Simulation summary

At the HSE06 level, VCaAsO6 [Cm] ((001)-plane biaxial strain: +1%) shows a calculated band gap of 3.87 eV.
At the PBEsol level, ScNbH2 [Pmmm] (+2.4% uniaxial strain along [100], other dimensions held) shows a calculated band gap of 0.00 eV.
Measurements on WSSe (P3m1) find an optical gap of 1.9 eV (film, 1 layer, 0 K, photoluminescence). According to r2SCAN, 2H-WSSe [P63mc] (+1% biaxial strain in the (0001) plane) has a calculated band gap of 1.02 eV.
At the HSE06@PBE level, Lu2LiNaO4 [I-4m2] shows a calculated band gap of 6.33 eV.
According to PBE, Ga2Pt2Y [I4/mmm] (under biaxial strain of -4.5% in the (110) plane, other dimensions fixed) has a calculated band gap of 0.00 eV.
According to PBE, Al2BaSi2 [Pnma] has a calculated band gap of 0.00 eV.
According to revPBE, CdCa2Ge [Fmmm] (+2% strain along the [001] axis, no transverse cell relaxation) has a calculated band gap of 0.00 eV.
According to HSE03, InBPSb [Pmm2] has a calculated band gap of 0.00 eV.
According to LAK, Ga4N3P [P3m1] ((10-10)-plane biaxial strain: -4.5%) has a calculated band gap of 0.00 eV.
At the TPSS level, In5N2P3 [Cm] (-2% biaxial strain in the (11-20) plane) shows a calculated band gap of 0.00 eV.
According to GW (G0W0 from PBE), OsCa2H6 [Fm-3m] has a calculated band gap of 4.24 eV.
Measurements on unstrained CdS (sphalerite, F-43m) find a band gap of 2.42 eV (298 K). At the HSE06 level, zinc blende CdS ((001)-plane biaxial strain: -3%) shows a calculated band gap of 2.16 eV.
According to PBE+D3, CuAgO [Cmme] (uniaxial strain ε = +3.6% along [001]) has a calculated band gap of 0.16 eV.
At the WC level, L12 InAg3 (under biaxial strain of +1.6% in the (111) plane, other dimensions fixed) shows a calculated band gap of 0.00 eV.
At the PBE level, Ge3Hf3N8 [Imm2] shows a calculated band gap of 0.80 eV.
According to SCAN, Zn3Se2Te [P-3m1] has a calculated band gap of 0.00 eV.